Compound & Symmetry & Case & Functional & Bulk modulus [GPa] & measured \\
\hline
ZrO2 & P42/nmc & - & DFT (r2SCAN) & 194 & ZrO2 (ZrO2 type, 7-coordinated, P21/c): bulk modulus = 210 GPa \\
marcasite-type OsP2 & Pnnm & - & DFT (PBE) & 212 & - \\
Ca2TiMoO6 & Fm-3m & - & SevenNet-l3i5 (machine-learned potential) & 174 & - \\
SnPd₃ & Pm-3m & on the lattice of Ti3Sn & PET-OMat-S (machine-learned potential) & 86 & - \\
Sn₂Ag₂Ni₃Pd & Pm & - & SevenNet-0 (machine-learned potential) & 121 & - \\
Na3Bi & Fm-3m & - & DFT (PBEsol) & 20 & - \\
Mn2NiAuSb2 & R3m & - & PET-OMat-S (machine-learned potential) & 89 & - \\
CuSe (cupric selenide) & Fm-3m & - & DFT (PBEsol) & 106 & - \\
B2 NiAl & Pm-3m & - & EAM (force field) & 100 & bulk modulus = 166 GPa \\
PbSi₄C₅ & P3m1 & - & PET-OMAD-S (machine-learned potential) & 182 & - \\
Ti₂WTa₄C₇ & Cm & - & PET-OMAD-S (machine-learned potential) & 289 & - \\
rock-salt indium mononitride & Fm-3m & - & DFT (PBE) & 160 & bulk modulus = 170 GPa \\